{"formula": "tetragonal BeMg4Se5", "sg": "No. 82", "xc": "MACE-MPA-0 (machine-learned potential)", "volume per atom [Å³ per atom]": 25}
{"formula": "CrB-type YSi", "sg": "Cmcm", "xc": "r2SCAN+D3(BJ)-ATM", "volume per atom [Å³ per atom]": 21}
{"formula": "BaCaScTaO6", "sg": "F-43m", "xc": "DFT-PBEsol", "volume per atom [Å³ per atom]": 13}
{"formula": "tetragonal Ba4H4AtCl3", "sg": "No. 107", "xc": "DFT-PBEsol", "volume per atom [Å³ per atom]": 24}
{"formula": "tetragonal Pb5C4Ge", "sg": "No. 119", "xc": "DFT-r2SCAN", "volume per atom [Å³ per atom]": 21}
{"formula": "monoclinic PbSiGe2", "sg": "No. 12", "case": "+2% uniaxial strain along [010]", "xc": "HSEsol", "volume per atom [Å³ per atom]": 26}
{"formula": "CrB-type ScSi", "case": "-1% uniaxial strain along [010]", "xc": "CHGNet 0.3.0 (machine-learned potential)", "volume per atom [Å³ per atom]": 18}
{"formula": "cubic TiNbMoIr", "sg": "No. 216", "xc": "DFT-r2SCAN", "volume per atom [Å³ per atom]": 16}
{"formula": "trigonal Ca3Li2Zn2P4", "sg": "No. 164", "xc": "PET-OMat-S (machine-learned potential)", "volume per atom [Å³ per atom]": 19}
{"formula": "chalcopyrite Ga0.5Al0.5As", "sg": "No. 122", "xc": "DFT-r2SCAN", "volume per atom [Å³ per atom]": 23}
{"formula": "trigonal ordered W0.75Mo0.25Se0.5Te1.5", "sg": "No. 156", "case": "+1.2% uniaxial strain along [1-100]", "xc": "rVV10", "volume per atom [Å³ per atom]": 25}
{"formula": "orthorhombic Ti4NiPd", "sg": "No. 65", "xc": "DFT-PBEsol", "volume per atom [Å³ per atom]": 15}
{"formula": "rhombohedral AgBiO2", "sg": "No. 166", "xc": "DFT-PBEsol", "volume per atom [Å³ per atom]": 18}
{"formula": "rhombohedral Y2In2AlN5", "sg": "No. 166", "xc": "r2SCAN+rVV10", "volume per atom [Å³ per atom]": 12}
{"formula": "ZrAl3", "sg": "Pm-3m", "case": "at 12 GPa", "experiment": "ZrAl3 (I4/mmm) at ambient pressure: volume 17.28 Å³/atom (diffraction)", "xc": "DFT-PBEsol", "volume per atom [Å³ per atom]": 15}
{"formula": "Hf2InN", "sg": "P63/mmc", "xc": "DFT-r2SCAN", "volume per atom [Å³ per atom]": 17}
{"formula": "Al2Te5", "sg": "Cmc21", "case": "-1% biaxial strain in the (001) plane", "xc": "rVV10", "volume per atom [Å³ per atom]": 33}
{"formula": "orthorhombic SO2Cl2", "sg": "No. 43", "xc": "HSE06+D3", "remark": "doubtful: it relaxed to a cell whose proportions differ from the given one's by over 8%", "volume per atom [Å³ per atom]": 22}
{"formula": "half-Heusler TiCoAs", "case": "at 8 GPa", "xc": "PET-OMat-S+D3(BJ) (machine-learned potential)", "volume per atom [Å³ per atom]": 14}
{"formula": "monoclinic ordered In0.25Ga0.75Sb0.75As0.25", "sg": "No. 8", "xc": "DFT-r2SCAN", "volume per atom [Å³ per atom]": 29}
{"formula": "GeSi5", "sg": "I-4m2", "case": "-1% uniaxial strain along [110]", "xc": "GFN1-xTB (tight binding)", "volume per atom [Å³ per atom]": 22}
{"formula": "tetragonal CdZn2Ga", "sg": "No. 123", "xc": "vdW-DF3-opt1", "volume per atom [Å³ per atom]": 17}
{"formula": "monoclinic CdPb3Sn2Se6", "sg": "No. 6", "case": "at 3 GPa", "xc": "DFT-r2SCAN", "volume per atom [Å³ per atom]": 26}
{"formula": "monoclinic Mg4GeSe3S2", "sg": "No. 8", "xc": "DFT-r2SCAN", "volume per atom [Å³ per atom]": 20}
{"formula": "monoclinic SrCaNBr", "sg": "No. 10", "xc": "PET-OMAD-S (machine-learned potential)", "volume per atom [Å³ per atom]": 22}
{"formula": "rhombohedral KFePb2O6", "sg": "No. 146", "xc": "DFT (LDA)", "remark": "not the ground state; doubtful: it relaxed to a cell whose proportions differ from the given one's by over 8%", "volume per atom [Å³ per atom]": 13}
{"formula": "trigonal ZrSn2O6", "sg": "No. 162", "xc": "PET-MAD-S 1.6 (machine-learned potential)", "volume per atom [Å³ per atom]": 12}
{"formula": "rhombohedral CsSnBr3", "sg": "No. 167", "xc": "DFT-PBEsol", "volume per atom [Å³ per atom]": 38}
{"formula": "rhombohedral ordered YSc0.5In0.5N2", "sg": "No. 160", "xc": "DFT-r2SCAN", "volume per atom [Å³ per atom]": 13}
{"formula": "tetragonal LaY4Cd", "sg": "No. 123", "xc": "HSEsol+SOC", "volume per atom [Å³ per atom]": 31}
{"formula": "trigonal ordered MoS0.5Te1.5", "sg": "No. 164", "case": "-3% biaxial strain in the (0001) plane", "xc": "rVV10", "volume per atom [Å³ per atom]": 23}
{"formula": "cubic K2NbRuO6", "sg": "No. 225", "xc": "SevenNet-0 (machine-learned potential)", "volume per atom [Å³ per atom]": 13}